Within GGA-PBEsol, BeMgGe2P4 (I-4, No. 82) (-3.6% biaxial strain in the (001) plane, other dimensions held) is found to have a calculated min. direct gap of 1.094 eV.

ordered Si0.5Ge0.5 (Imm2, No. 44) was studied in mBJ, where its calculated min. direct gap equals 0.947 eV.

As measured, Cd0.75Hg0.25Te (alloy, F-43m) has an optical gap of 1.15 eV (film, electrodeposited as x = 0.72, annealed at 300 C with Hg loss, optical absorption). ordered Cd0.75Hg0.25Te (Pm, No. 6) was studied in HSE03, where its calculated min. direct gap equals 0.879 eV.

As measured, ZnTe (P63mc) has a band gap of 2.3 eV (nanostructure, micro-photoluminescence of single nanowires at room temperature). Within MVS, wurtzite zinc telluride (P63mc, No. 186) (at 1 GPa) is found to have a calculated min. direct gap of 2.865 eV.

AlGaScN3 (Imm2, No. 44) (-3% biaxial strain in the (001) plane, other dimensions held) was studied in HSE, where its calculated min. direct gap equals 3.025 eV.

Within HSE, Ba2SiO4 (I4/mmm) is found to have a calculated min. direct gap of 4.728 eV.

In the lab, La2O3 (C-form, Ia-3) shows an optical gap of 5.6 eV (film, onset of strong absorption, UV absorption edge). A-type lanthanum oxide (+1.2% shear strain between [0001] and [11-20]) was studied in HSE, where its calculated min. direct gap equals 5.404 eV.

Within HSE, Sr2MgSb2 (Cmc21) is found to have a calculated min. direct gap of 1.665 eV.

Within HISS, W3Mg2O8 (P63mc, No. 186) (remark: doubtful: the cells may differ in a second way, such as a distortion that only some of them made, so their differences needn't come from the stated change) is found to have a calculated min. direct gap of 2.606 eV.

Zn2Ca2OSe2F2 (I4/mmm, No. 139) was studied in sX-LDA, where its calculated min. direct gap equals 3.487 eV.

Be2Cd3S4Se (R3m, No. 160) was studied in DD-RSH-CAM+SOC, where its calculated min. direct gap equals 2.041 eV.

Cs4OBrI (I4mm, No. 107) was studied in DD-r²SCANH, where its calculated min. direct gap equals 3.373 eV.

Within r²SCAN, TiSi2O6 (P-31m, No. 162) is found to have a calculated min. direct gap of 2.859 eV.

Within WC, MgAg2I4 (P-42m, No. 111) is found to have a calculated min. direct gap of 2.156 eV.

Within HSE, Li3SbSe2Te2 (Cmm2, No. 35) is found to have a calculated min. direct gap of 1.972 eV.

Within vdW-DF-cx, ordered AlAs0.5Sb0.5 (P-4m2, No. 115) is found to have a calculated min. direct gap of 0.681 eV.

Experiment gives B (amorphous) a smallest direct gap of 1.38 eV (film, from spectral dependence of imaginary permittivity, optical constants). α-B (R-3m) (+0.75% uniaxial strain along [11-20]) was studied in optB88-vdW, where its calculated min. direct gap equals 2.082 eV.

Within HISS, ordered MgGe2S1.5Se1.5 (Cm, No. 8) is found to have a calculated min. direct gap of 1.487 eV and a directionally averaged hole effective mass (harmonic mean) of 0.355 m_e.

Within GGA-PBEsol, ordered KAuSe1.5S0.5 (Amm2, No. 38) is found to have a calculated min. direct gap of 1.151 eV.

Within vdW-DF, MoCs2O2S2 (C2/c, No. 15) is found to have a calculated min. direct gap of 2.283 eV.

ordered PtS0.5Se0.5 (P-4m2, No. 115) was studied in HSE, where its calculated min. direct gap equals 1.424 eV.

NaLiBe2As2 (P-3m1) was studied in HSE, where its calculated min. direct gap equals 2.560 eV.

Within HSE, ordered Mg0.5Zn0.5S (Pna21, No. 33) (-0.5% biaxial strain in the (001) plane) is found to have a calculated min. direct gap of 4.045 eV.

ScYCS (R3m, No. 160) was studied in HSE, where its calculated min. direct gap equals 0.979 eV.